Crystal	Symmetry	Case	experiment	Functional	Remark	Result
tetragonal Li₃Pd₃Be₂(001) surface	P4mm, #99	-	-	RPBE	-	RPBE adsorption energy of H -0.42 eV; RPBE adsorption energy of S -2.20 eV; RPBE adsorption energy of H relative to that of S 1.78 eV
orthorhombic Bi₂TiO₅(010) surface	Cmc2₁, #36	-	-	PBEsol	-	E_surf 0.69 J/m²
CaZrO3	R3c	-	-	G0W0 with spin-orbit coupling	-	computed bandgap 6.70 eV
LaAg2Al3	P6/mmm	-	-	r2SCAN	-	net magnetization 0.00 Bohr magnetons per atom
cubic ordered CdTe₀.₇₅S₀.₂₅	P-43m, #215	-	-	derived from a search for surface states (r²SCAN+rVV10)	-	fraction of the bulk semilocal band gap retained at the surface 98 %
rhombohedral TlErTe₂(10-14) surface	R-3m, #166	atoms: as cut	-	r²SCAN+rVV10	4f levels left out	semi-local DFT ionization potential (IP) 3.69 eV; electron affinity at the semilocal level 2.94 eV
cubic K₃SbSe₃	P2₁3, #198	-	-	r²SCAN+rVV10	-	K_0 17 GPa
monoclinic ScNb₃O₉	C2/c, #15	-	-	r2SCAN	-	K_0 21 GPa
NaLi2AsO4	Pmn21	-	-	HSE06	-	computed bandgap 6.19 eV
monoclinic AgMgGaTe₃	Cm, #8	-	-	r2SCAN	-	mean atomic volume 31.8 Å3/atom
orthorhombic ordered V₃Sn₀.₇₅Si₀.₂₅	Pmmm, #47	-	-	r2SCAN	-	net magnetization 0.00 Bohr magnetons per atom
orthorhombic CsTbMgTe₃	Cmcm, #63	-	-	HSE06	4f levels left out	computed smallest direct gap 2.47 eV; computed band gap including spin-orbit coupling 2.09 eV
monoclinic Bi₄SbS₇	Cm, #8	-	-	r²SCAN+rVV10	-	ρ_calc 6.44 g/cm³; decomposition energy ΔE_d (compound minus competing phases) 87 meV atom⁻¹; cohesion energy 3.21 eV/atom; density of states at the Fermi energy 0.31 per eV per atom
cubic diamond (carbon)	-	substitutional manganese dopant	-	the study of a defect (r²SCAN, against HSE06's band edges)	-	mid-gap defect formation energy in the most favourable chemical-potential limit 7.27 eV
Be35TcO36	Cm	-	-	r2SCAN	-	K_0 219 GPa
trigonal Zn₁₇VW₁₈N₃₆(0001) surface	P-3m1, #164	-	-	r2SCAN	perhaps lowered by a distortion	E_surf 1.79 J/m²
CdCo16Ge7O32	P-43m	-	-	r²SCAN+U	-	mean atomic volume 10.5 Å3/atom
tetragonal Ta₂MoN₂	P4/nmm, #129	-	-	r2SCAN	-	mean atomic volume 11.7 Å3/atom
orthorhombic CuGeAsS	Pmn2₁, #31	-	-	r2SCAN	-	ρ_calc 5.02 g/cm³; decomposition energy ΔE_d (compound minus competing phases) -15 meV atom⁻¹; cohesion energy 3.66 eV/atom
monoclinic Y₄CI₅(100) surface	C2/m, #12	-	-	r²SCAN+rVV10	-	E_surf 0.19 J/m²
Cu2ZnSiSe4	Pmn21	-	smallest direct gap 2.35 eV (wurtz-stannite, 300 K), band gap 2.35 eV (roughly, a direct gap, at room temperature, by electrolyte electroreflectance, on a single crystal)	HSE06	-	computed smallest direct gap 1.68 eV; computed band gap including spin-orbit coupling 1.65 eV
tetragonal CdNi₂O₄	I4₁/amd, #141	-	-	r²SCAN+U+rVV10	-	formation enthalpy -1.05 eV/atom
Ag2BeSiO4	I-4	-	-	r2SCAN	-	net magnetization 0.00 Bohr magnetons per atom
alpha-NbPd₃	-	-	-	r2SCAN	-	ρ_calc 11.21 g/cm³; decomposition energy ΔE_d (compound minus competing phases) -41 meV atom⁻¹; cohesion energy 5.12 eV/atom; density of states at the Fermi energy 0.46 per eV per atom
orthorhombic CrMnB₃(010) surface	Cmcm, #63	-	-	RPBE	-	RPBE adsorption energy of H -0.02 eV; OH adsorption energy (RPBE) -0.08 eV; RPBE adsorption energy of H relative to that of OH 0.06 eV
tetragonal FePd₁₅Cu₄	P4/mmm, #123	-	-	r2SCAN	-	formation enthalpy -0.08 eV/atom
triclinic Zn₄CoSn₃P₁₆O₄₈	P1, #1	-	-	r2SCAN	the magnetic order is undecided	net magnetization 0.04 Bohr magnetons per atom
hexagonal Li₃LaPt₂	P6/mmm, #191	-	-	r2SCAN	-	K_0 67 GPa
tetragonal Y₅NiS₄(001) surface	I4/m, #87	-	-	r2SCAN	on (001), N next to Ni and Y, H to Ni	DFT-r2SCAN reaction barrier for NH₃ dissociation from the adsorbed molecular precursor 0.60 eV; r2SCAN TS energy for NH₃ dissociation relative to the gas-phase molecule and clean surface -0.352 eV
monoclinic InGa₂AlO₆	P2₁/m, #11	-	-	r2SCAN	-	ρ_calc 5.66 g/cm³; decomposition energy ΔE_d (compound minus competing phases) 30 meV atom⁻¹; cohesion energy 5.15 eV/atom
Cs3In2Cl9	R-3c	-	-	r2SCAN	-	single-particle level of the hole polaron measured from the VBM 2.81 eV; self-trapped hole (STH) binding energy 1.08 eV
CaAl2Si2-type BaMg₂As₂	P-3m1, #164	-	-	QSGW	-	lowest direct quasiparticle bandgap at the QSGW level 2.83 eV